DFT results

Crystal, Symmetry, Case, lab value, Theory, Remark, Result
orthorhombic YScO3, #73, -, -, r2SCAN meta-GGA, -, shear elastic modulus 74 GPa; Young's modulus 192 GPa
rhombohedral Li2H, #166, -, -, optB86b-vdW, -, magnetic moment per atom 0.0 μB/atom
RbAgCdTe2, Cccm, (041) surface, -, r2SCAN+rVV10, -, surface energy 0.4 J/m²
rhombohedral LiPdH2, #166, -, -, r2SCAN meta-GGA, -, magnetic moment per atom 0.0 μB/atom
La2AlBr3, P-3m1, -, -, r2SCAN meta-GGA, -, shear elastic modulus 9 GPa; Young's modulus 23 GPa
orthorhombic K2PdS2, #71, -, -, GGA-PBEsol, -, magnetic moment per atom 0.0 μB/atom
BaCr2Si2O7, Pnma, -, -, r2SCAN+U, -, heat of formation -2.8 eV/atom
SbAsSe2S, P21/c, -, -, r2SCAN+rVV10, -, calculated E_gap 1.4 eV
orthorhombic Bi2SeS2, #62, -, -, r2SCAN meta-GGA, -, shear elastic modulus 11 GPa; Young's modulus 28 GPa
monoclinic AlNbO4, -, -, -, DD-r2SCANH with spin-orbit coupling, -, calculated E_gap 6.3 eV
La2TiO5, Pnma, -, volume 15.47 Å³/atom (diffraction), HSE06+D3, -, V/N 15 Å³ per atom
orthorhombic ZrCu6Ga6, #71, -, -, r2SCAN meta-GGA, -, volumetric mass density 8.19 g/cm3; energy above the convex hull of competing phases -29 meV/atom; cohesive energy E_c 3.82 eV/atom; density of states at the Fermi level 0.22 per eV per atom
anatase-type SnO2, #141, (213) surface plane, -, r2SCAN meta-GGA, -, surface energy 1.3 J/m²
Ba5PrCoHf5O18, R3, -, -, r2SCAN+rVV10, -, volumetric mass density 8.00 g/cm3; energy above the convex hull of competing phases 68 meV/atom
tetragonal Sr2NiTaO6, #87, -, -, r2SCAN+U, the magnetic order is undecided, magnetic moment per atom 0.0 μB/atom
ZnV2O6, Pbcn, -, ZnV2O6 (C2): volume 11.07 Å³/atom (diffraction), r2SCAN+U, -, V/N 10 Å³ per atom